How well do first-principles methods describe tremolite (Ca2Mg5Si8O22(OH)2)?

### Density
| source | value | notes |
|---|---|---|
| r2SCAN | 2.97 g/cm³ | calculated |
| expt. | 3 g/cm³ | tremolite |
| expt. | 2.977 g/cm³ | tremolite, 298 K, X-ray |
| expt. | 2.976 g/cm³ | tremolite, 298 K |
| expt. | 3.1 g/cm³ | tremolite, specific gravity |

### Bulk modulus
| source | value | notes |
|---|---|---|
| r2SCAN | 86 GPa | calculated |
| expt. | 85 GPa | tremolite, single crystal, static compression XRD |

### Static dielectric constant
| source | value | notes |
|---|---|---|
| r2SCAN | 6.54 | calculated |
| HSEsol | 6.5 | calculated |
| r²SCANh | 6.42 | calculated |
| PBE+D3 | 6.94 | calculated |
| LDA | 6.86 | calculated |
| RPBE | 7.33 | calculated |
| r²SCAN+D4 | 6.5 | calculated |
| PBE | 7.13 | calculated |
| HSE06 | 6.59 | calculated |
| PBE0 | 6.57 | calculated |
| revPBE+D3 | 6.89 | calculated |
| PBEsol | 7 | calculated |
| HSE06+D3 | 6.44 | calculated |
| revPBE | 7.27 | calculated |
| expt. | 8 | tremolite, 298 K |
| expt. | 7.6 | tremolite |

### Formation energy
| source | value | notes |
|---|---|---|
| LDA | -3.096 eV/atom | calculated |
| r²SCAN0 | -3.055 eV/atom | calculated |
| HSE06 | -2.867 eV/atom | calculated |
| PBE0 | -2.876 eV/atom | calculated |
| r²SCAN+D3 | -3.032 eV/atom | calculated |
| r2SCAN | -2.995 eV/atom | calculated |
| PBE | -2.738 eV/atom | calculated |
| r²SCANh | -3.02 eV/atom | calculated |
| r²SCAN+D4 | -3.033 eV/atom | calculated |
| PBEsol | -2.823 eV/atom | calculated |
| HSE06+D3 | -2.934 eV/atom | calculated |
| BLYP | -2.846 eV/atom | calculated |
| r²SCAN+rVV10 | -3.039 eV/atom | calculated |
| revPBE+D3 | -2.732 eV/atom | calculated |
| expt. | -2951.5 kcal/mol, or -3.1217 eV/atom | formation enthalpy, tremolite |
| expt. | -12303 kJ/mol, or -3.1101 eV/atom | formation enthalpy, tremolite, 298.15 K |

### Volume
| source | value | notes |
|---|---|---|
| HSE06+D3 | 10.78 Å³/atom | calculated |
| r²SCAN+rVV10 | 10.91 Å³/atom | calculated |
| r²SCAN+D4 | 10.94 Å³/atom | calculated |
| r²SCAN0 | 10.9 Å³/atom | calculated |
| LDA | 10.67 Å³/atom | calculated |
| PBE | 11.52 Å³/atom | calculated |
| PBEsol | 11.12 Å³/atom | calculated |
| PBE+D3 | 11.13 Å³/atom | calculated |
| r2SCAN | 11.06 Å³/atom | calculated |
| PBE0 | 11.17 Å³/atom | calculated |
| BLYP | 11.8 Å³/atom | calculated |
| HSEsol | 10.89 Å³/atom | calculated |
| HSE06 | 11.18 Å³/atom | calculated |
| RPBE | 11.99 Å³/atom | calculated |
| expt. | 11.03 Å³/atom | diffraction |